First-principles data

Calculations on a 2D form of TaIrTe4 (biaxial strain ε∥ = -0.5%) with LDA yield a calculated E_gap of 0.00 eV.

With PBE+D3(BJ), we obtain for WMo2S6 (P3m1) a calculated E_gap of 0.80 eV.

Calculations on Ru3Pt (Imm2) (+2.25% biaxial strain in the (001) plane, other dimensions held) with PBE yield a calculated E_gap of 0.00 eV.

With PBE0, we obtain for SnSi3 (Fmm2) (remark: doubtful: the step to a band edge, which was taken from another method's bands, may not hold here) a calculated E_gap of 1.22 eV.

Calculations on PbHf2SiO8 (Pm) with PBE0 yield a calculated E_gap of 3.75 eV.

With PBEsol, we obtain for Ti5CN4 (C2/m) a calculated E_gap of 0.00 eV.

When SnS2 (CdI2 type, berndtite, P-3m1) is measured, the band gap is 2.2 eV. With HSE06, we obtain for SnS2 (P6222, hexagonal) a calculated E_gap of 1.80 eV.

With PBE0@PBE, we obtain for a 2D form of Ga2SeS a calculated E_gap of 3.53 eV.

Calculations on Hf2ZrS6 (P-3m1, trigonal) ([1-100] axis strained by +1.5%, remaining dimensions unchanged) with LDA yield a calculated E_gap of 0.65 eV.

With PBE, we obtain for Ba3Nb2SnO9 (P4/mmm, tetragonal) a calculated E_gap of 0.00 eV.

As measured, unstrained Ga2AsP (alloy, F-43m) has a band gap of 2.0 eV (300 K). With GW (G0W0@LDA), we obtain for CuAu-ordered Ga2AsP (-4.5% (001) biaxial strain) a calculated E_gap of 1.23 eV.

In the lab, MgO (Fm-3m) shows a band gap of 7.77 eV. With PBE, we obtain for MgO (F-43m, cubic) a calculated E_gap of 3.62 eV.

In the lab, CrSe2 (1H (trigonal prismatic) monolayer, P63/mmc) shows a band gap of 0.75 eV (monolayer, film, nanostructure, scanning tunneling spectroscopy). With GW (G0W0@PBE), we obtain for CrSe2 (P63/mmc, hexagonal) (+2% (0001) biaxial strain, out-of-plane dimension fixed) a calculated E_gap of 0.70 eV.

With LDA, we obtain for Sr2TiPbO6 (Fm-3m, cubic) a calculated E_gap of 1.59 eV.

With LDA, we obtain for W2RuAl5 (P4/mmm, tetragonal) (+3.38% [100]/[001] shear strain) a calculated E_gap of 0.00 eV.

Measurements on unstrained Al0.25Ga0.25In0.5P (alloy, F-43m) find a band gap of 2.25 eV (disordered alloy, at direct-indirect crossover composition). With r2SCAN, we obtain for In2GaAlP4 (Cm, monoclinic) (-1% (001) biaxial strain) a calculated E_gap of 1.65 eV.

Calculations on Al6PAs3Sb2 (P3m1, trigonal) (at a pressure of 2 GPa) with optB88-vdW yield a calculated E_gap of 0.49 eV.

With PBE, we obtain for Ce2CoAgIn (Pmc21, orthorhombic) (-2% (100) biaxial strain) a calculated E_gap of 0.00 eV.

Calculations on BaPbZr2O6 (P4/mmm, tetragonal) with HSE06 yield a calculated E_gap of 4.64 eV.

With PBEsol, we obtain for a 2D form of MnSb2F12 a calculated E_gap of 1.70 eV.

With PBE, we obtain for ZrTiSi2 (P21/m) (+1% biaxial strain in the (100) plane) a calculated E_gap of 0.00 eV.

With PBEsol, we obtain for HfZrTi4N6 (C2, monoclinic) a calculated E_gap of 0.00 eV.

In the lab, Si3N4 (γ, spinel, Fd-3m) at ambient pressure shows a band gap of 5.05 eV (direct). Calculations on γ-Si3N4 (Fd-3m, cubic) (at a pressure of 1.5 GPa) with HSE06@PBE yield a calculated E_gap of 4.69 eV.

With HSEsol, we obtain for ZrCoAs (P4/nmm, tetragonal) a calculated E_gap of 0.00 eV.